First-principles data

Calculations on alpha-zirconium(IV) sulfate with r²SCAN+rVV10 yield an average volume per atom of 12 A^3/atom. Experiment gives it a volume of 11.60 Å³/atom (diffraction). With r2SCAN, we obtain for HfMoP in No. 189 an average volume per atom of 16 A^3/atom. With r2SCAN, we obtain for SmCoGe in No. 62 an average volume per atom of 19 A^3/atom. With PBEsol, we obtain for CaAgIn4 in No. 63 an average volume per atom of 24 A^3/atom. Calculations on Mn2Ga2Ge in C2/m with r2SCAN yield an average volume per atom of 16 A^3/atom. Calculations on BiInS3 in No. 11 with vdW-DF-cx yield an average volume per atom of 25 A^3/atom. With r2SCAN, we obtain for MgIrO4 in No. 14 an average volume per atom of 11 A^3/atom. Calculations on Rb2BaOsO6 in No. 148 with r2SCAN yield an average volume per atom of 18 A^3/atom. With HSEsol, we obtain for chalcopyrite zinc silicon arsenide an average volume per atom of 21 A^3/atom. Calculations on HgZnO2 in No. 166 with HSE06 yield an average volume per atom of 14 A^3/atom. With r2SCAN, we obtain for α-magnesium arsenide an average volume per atom of 24 A^3/atom. Experimentally, it has a volume of 23.43 Å³/atom (diffraction). With HSE06, we obtain for Na2WO4 in Fd-3m an average volume per atom of 14 A^3/atom. In the lab, it shows a volume of 13.59 Å³/atom (298 K, diffraction). Calculations on ZrSn4O10 in No. 2 with r2SCAN yield an average volume per atom of 12 A^3/atom. With r2SCAN, we obtain for ScNbO4 in Cmmm an average volume per atom of 12 A^3/atom. With r2SCAN, we obtain for ThGeSe in No. 139 an average volume per atom of 24 A^3/atom. Calculations on ThCoC2 in No. 38 with r2SCAN yield an average volume per atom of 13 A^3/atom.